formula; symmetry; observed; functional; result
La3Ni2RhPt6; R-3m; -; r2SCAN meta-GGA; "mean Bader charge (La) 1.57 e; mean Bader charge (Ni) 0.14 e; mean Bader charge (Rh) -0.48 e; mean Bader charge (Pt) -0.75 e"
Sc3VO6; R-3, No. 148; -; r2SCAN+U; "field gradient Vzz (Sc) -3.19 ×10²¹ V/m²; field gradient's asymmetry (Sc) 0.66; quadrupole coupling size (Sc) 17.0 MHz; highest NQR line (Sc) 3.47 MHz"
LiZnIn2Br5; Cmc21, No. 36; -; r2SCAN+rVV10; "nearest neighbours (Zn–Br) 2.37 Å; nearest neighbours (Li–Br) 2.59 Å; nearest neighbours (In–Br) 3.06 Å"
BaBi2; P21/m; -; r2SCAN+rVV10; "states at the Fermi level per eV per atom of its element (Ba 5d) 0.057; states at the Fermi level per eV per atom of its element (Bi 6s) 0.009; states at the Fermi level per eV per atom of its element (Bi 6p) 0.13"
CaLa2Mg3; P4/mmm, No. 123; -; r2SCAN meta-GGA; formation energy -0.1 eV/atom
BaCu4F12; Im-3m, No. 229; -; HSE06 hybrid DFT; computed band gap 0.0 eV
bismuth oxide (Bi2O3); P21/c, No. 14; -; r2SCAN meta-GGA; mean electron effective mass 1.30 m_e
V2CrGe6; C222; -; r2SCAN meta-GGA; "site moments (V) -0.08 μB; site moments (Cr) 2.47 μB"
La3SnTe2; Immm, No. 71; -; r2SCAN+rVV10; "electrons per atom (filled shells, Sn 5p) 3.0; band centre from the Fermi level (filled shells, Sn 5p) -1.43 eV; electrons per atom (filled shells, Te 5s) 1.6; band centre from the Fermi level (filled shells, Te 5s) -12.02 eV; electrons per atom (filled shells, Te 5p) 4.4; band centre from the Fermi level (filled shells, Te 5p) -3.76 eV"
C10H2N4O8Pb3; C2/c, No. 15; -; r2SCAN+rVV10; "elastic constant (C44) 17.8 GPa; elastic constant (C55) 20.6 GPa; elastic constant (C66) 14.2 GPa; elastic constant (C15) -3.7 GPa; elastic constant (C25) 2.8 GPa; elastic constant (C35) -16.2 GPa"
V3Ir2Ga3; P-62m, No. 189; -; r2SCAN meta-GGA; "nearest neighbours (V–Ir) 2.59 Å; nearest neighbours (V–Ga) 2.70 Å"
strontium titanate (SrTiO3); R-3, No. 148; -; r2SCAN meta-GGA; "hole mass (in the ab plane) 3.9 m_e; hole mass (along c) 6.0 m_e"
LaBiIn2Te4; P2/m, No. 10; -; r2SCAN+rVV10; "shear modulus 18.0 GPa; Young's modulus 45.3 GPa; Poisson ratio 0.26; density 6.47 g/cm³; hydrostatic bulk modulus 31.2 GPa; universal anisotropy index 3.8"
Co4Ta2O9; P-3c1, No. 165; bulk modulus 170.6 GPa (equation-of-state fit to high-pressure cell volumes); r2SCAN+U; "shear modulus 60.0 GPa; Young's modulus 162 GPa; Poisson ratio 0.35; density 7.50 g/cm³; hydrostatic bulk modulus 179 GPa; universal anisotropy index 0.42"
Sc2In3; Fdd2; -; r2SCAN meta-GGA; "mean Bader basin volume (Sc) 13.6 Å³; mean Bader basin volume (In) 29.2 Å³"
Rb2BaCdAs2; Pmc21; -; r2SCAN+rVV10; "nearest neighbours (Cd–As) 2.83 Å; nearest neighbours (Ba–As) 3.26 Å; nearest neighbours (Rb–As) 3.28 Å"